Within GGA-PBEsol, PtPdZn [#107] is found to have an average volume per atom of 14.1 Å³ per atom.
Within r²SCAN, W2MoGeC4 [#156] (same cell size and shape as W2MoSiC4) is found to have an average nearest-neighbor distance of 1.970 Å and a mean Ge-site bond distance (CN = 4) of 1.944 Å.
Ni5Cd [#123] was studied in GGA-PBEsol, where its magnetic moment equals 0.39 μB/atom.
Within rVV10, Ge2Sb2S2Te3 [R3m] (remark: doubtful: two programs disagree under rVV10) is found to have a hole effective mass (harmonic mean over directions) of 0.460 m_e.
Within HSE, Lu3Ni2Au [P4/mmm] is found to have a calculated E_g of 0.00 eV.
Sr3WO6 (tristrontium tungstate) [#12] was studied in DD-RSH-CAM, where its calculated E_g equals 5.89 eV.
SrMoO4 [P21/m] was studied in HSE, where its average volume per atom equals 15.6 Å³ per atom. In experiments on SrMoO4 (I41/a), the volume is 14.55 Å³/atom (diffraction).
Within LDA, B3AlP2Sb2 [#156] (remark: doubtful: it includes the strain energy of another functional's geometry) is found to have a ΔE_f of 0.13 eV/atom.